DFT results

AuBiTe2 (R3m) was studied in DFT-PBEsol, where its density of states within about 0.2 eV of the Fermi level equals 0.573 states/eV per atom and its mean Fermi velocity equals 6.659 10⁵ m/s.
Within DFT-PBE, GaAl2P3 (Cc) is found to have a calculated band gap of 1.66 eV.
Ag3Cu3Sn2 (Pm) (+2% biaxial strain in the (100) plane) was studied in DFT-PBEsol, where its volume equals 16.5 Å³/atom.
Within DFT-r2SCAN, a sheet of Pt4SeS7 (+2% biaxial strain in its plane) is found to have a mean distance to the nearest neighbour of 2.413 Å, a height between the outermost atoms of 2.591 Å, a shortest distance from Se to its first shell of neighbours of 2.506 Å and a longest distance from Se to its first shell of neighbours of 2.506 Å.
Within DFT-PBE, ordered W0.75Mo0.25 (R-3m) (+2.4% biaxial strain in the (11-20) plane) is found to have a volume of 16.5 Å³/atom.
L12 GeNi3 was studied in DFT-PBE, where its mean Fermi velocity equals 1.567 10⁵ m/s.
Within DFT-r2SCAN, Mo (Im-3m) is found to have a density of states within about 0.2 eV of the Fermi level of 0.562 states/eV per atom, a mean Fermi velocity of 8.282 10⁵ m/s, a shear modulus (Hill average) of 123.0 GPa, a Young's modulus (Hill average) of 320.7 GPa, an elastic constant C11 of 487.9 GPa and an elastic constant C12 of 164.6 GPa. In the lab, it shows a shear modulus of 119.64 GPa (polycrystal, 298 K), a Young's modulus of 324 GPa (wire), a C11 of 463.7 GPa (bcc, 298 K) and a C12 of 163 GPa (body-centered cubic, quoted earlier experiment).
Pd3GaBiS2 (R-3m) was studied in SevenNet-l3i5 (machine-learned potential), where its volume equals 19.2 Å³/atom.
Within vdW-DF-C09, marcasite-type RuSb2 (Pnnm) (+2.4% biaxial strain in the (001) plane) (remark: without LO-TO splitting) is found to have a top optical phonon of 226 cm-1.
Within DFT-r2SCAN, O4TaW (Cmmm) (remark: doubtful: it includes the strain energy of another functional's geometry) is found to have an energy of formation of -2.37 eV/atom.
Ge6TiVW (P2) (+2.4% uniaxial strain along [010]) was studied in DFT-PBE, where its longest distance from Ti to its first shell of neighbours equals 2.846 Å and its mean transverse strain equals -0.430 %.
Rb3Na2Br5 (I4/mmm) (+4.5% biaxial strain in the (001) plane, other dimensions held) was studied in r2SCAN+D3(BJ), where its calculated band gap equals 4.41 eV.